Simulation summary

Crystal & Space group & System & lab value & Functional & Remark & Result \\
\hline
WMo3S4Se4 & P3m1 & +1.2% biaxial strain in the (0001) plane & - & PBE+D3(BJ) & - & lattice constant a 3.251 Å; lattice constant c 24.75 Å; density 6.715 g/cm³; mean distance to the nearest neighbour 2.464 Å; shortest distance from Mo to its first shell of neighbours 2.414 Å; longest distance from Mo to its first shell of neighbours 2.530 Å \\
tungsten oxide (WO2) & - & atomically thin sheet & - & GGA-PBE & - & ionization potential 6.35 eV \\
TiFe2Co & Amm2 & - & - & GGA-PBE & - & volume 12.3 Å³ per atom \\
titanium molybdenum nitride (TiMoN2) & #164 & - & - & MACE-MPA-0 (machine-learned potential) & - & bulk modulus 360 GPa \\
Zn6SeS2Te3 & #157 & - & - & r²SCAN & - & energy of formation -0.69 eV per atom \\
gallium aluminum antimonide (Ga6AlSb7) & #160 & +1.6% uniaxial deformation along [0001] & - & PET-OMat-S (machine-learned potential) & - & volume 30.4 Å³ per atom \\
nickel zinc oxide (NiZnO2) & #8 & - & - & PET-OMat-S (machine-learned potential) & not the ground state & bulk modulus 126 GPa \\
CsCl-type MgTl & - & under biaxial strain of -0.75% in the (001) plane & unstrained MgTl (Pm-3m): volume = 23.88 Å³/atom (diffraction) & GGA-PBEsol & - & volume 23.5 Å³ per atom \\
tantalum germanide (TaGe) & #194 & - & - & GGA-PBEsol & doubtful & mean Fermi velocity 3.663 10⁵ m/s \\
Ge7C & P3m1 & - & - & SevenNet-0 (machine-learned potential) & doubtful: it relaxed to a cell whose proportions differ from the given one's by over 8% & energy of formation 0.30 eV per atom \\
Co-Pt-Ni compound Co3Pt2Ni3 & #115 & under biaxial strain of -1% in the (001) plane & - & EAM (force field) & - & energy relative to the unstrained cell 1.226 meV/atom; mean in-plane stress, positive in tension -1.733 GPa \\
Au-Cu-Sn compound AuCu3Sn4 & #51 & - & - & PET-OMat-S (machine-learned potential) & - & volume 20.7 Å³ per atom \\
NaAgGeS3 & P21 & - & - & GGA-PBE & doubtful & hole mass (harmonic mean over directions) 1.350 m_e \\
rubidium niobium oxide (RbNb2O5) & #65 & under biaxial strain of -1.5% in the (001) plane & - & r²SCAN & - & lattice constant a 4.084 Å; lattice constant b 12.33 Å; lattice constant c 3.945 Å; density 5.871 g/cm³; mean distance to the nearest neighbour 2.098 Å; shortest distance from Nb to its first shell of neighbours 1.969 Å \\
Cr2PCl & P-4m2 & - & - & GGA-PBE & - & energy of formation -0.02 eV per atom \\
monoclinic Na2CO3 & - & under biaxial strain of -0.75% in the (001) plane & - & PBEsol+D3(BJ) & - & calculated band gap 4.20 eV \\
strontium barium zirconium oxide (SrBaZr2O6) & #123 & uniaxial [100] strain of +1.5%, laterally clamped & - & r²SCAN & - & mean distance to the nearest neighbour 2.261 Å; shortest distance from Ba to its first shell of neighbours 2.977 Å; longest distance from Ba to its first shell of neighbours 3.012 Å \\
In3Sb2As & #156 & - & - & GGA-PBE & - & density 5.367 g/cm³; mean distance to the nearest neighbour 2.774 Å; lattice constant a 4.591 Å; lattice constant c 11.24 Å; mean distance from the Sb site to its 4 nearest neighbours 2.846 Å \\
Zn6SeSTe4 & #143 & - & - & SevenNet-l3i5 (machine-learned potential) & - & volume 27.0 Å³ per atom \\
rubidium silver chloride (RbAgCl2) & #123 & - & - & PET-OMat-S (machine-learned potential) & - & elastic constant C44 6.46 GPa \\
zhangpeishanite (BaFCl) & - & -0.5% uniaxial deformation along [110] & - & AM05 & - & calculated smallest direct gap 5.396 eV \\
BaSnHfZrO6 & #82 & - & - & mBJ & doubtful & mean electron mass 0.58 electron masses \\
Sr2HfSiO6 & #123 & external pressure of 5 GPa & - & BLYP & doubtful & hole mass (harmonic mean over directions) 1.374 m_e \\
Mo-Co compound MoCo & #221 & - & - & GGA-PBEsol & not the ground state; doubtful & elastic constant C11 150.9 GPa \\